Computed values

Ca3 Hf1 Mn1 O9 Ti1 in P3m1
functional: MACE-MPA-0 (machine-learned potential)
volume: 12.2 Å3/atom

La1 O2 Te1 Y1 in I4mm, -1.6% biaxial strain in the (001) plane
functional: SevenNet-0 (machine-learned potential)
volume: 20.7 Å3/atom

K2 Mn1 S2 in Ibam, +0.75% uniaxial strain along [100]
functional: r²SCAN
volume: 27.3 Å3/atom
observed: unstrained K2 Mn1 S2 (Ibam): volume 27.06 Å³/atom (diffraction)

MgBeZn2Se4 in Ama2
functional: GGA-PBEsol
volume: 21.8 Å3/atom

Co3 Fe1 In4 Ti8 in P1
functional: r2SCAN+rVV10
volume: 16.5 Å3/atom

C34H44 in P-1, at 4.5 GPa
functional: r2SCAN+D3(BJ)
volume: 6.7 Å3/atom
observed: C34H44 (P-1) at ambient pressure: volume 8.63 Å³/atom (223 K, diffraction)

Co1 Pd4 Pt3 in C2/m
functional: GGA-PBEsol
volume: 14.3 Å3/atom

Al2 As2 Sr1 in R-3m
functional: LDA
volume: 23.9 Å3/atom

Au1 Rb1 Se1 in Cmcm, -1% biaxial strain in the (001) plane
functional: PET-OMAD-S+D3(BJ) (machine-learned potential)
volume: 28.3 Å3/atom
observed: unstrained Au1 Rb1 Se1 (Cmcm): volume 31.76 Å³/atom (diffraction)

ZnAl4As4S in R3m
functional: r²SCAN
volume: 22.3 Å3/atom

Ag2 Al1 Ba1 Mg1 in I-4m2, +1% uniaxial strain along [110]
functional: MACE-MPA-0 (machine-learned potential)
volume: 25.6 Å3/atom

Co2 Hf3 Ta2 in C2/m
functional: SevenNet-0 (machine-learned potential)
volume: 17.6 Å3/atom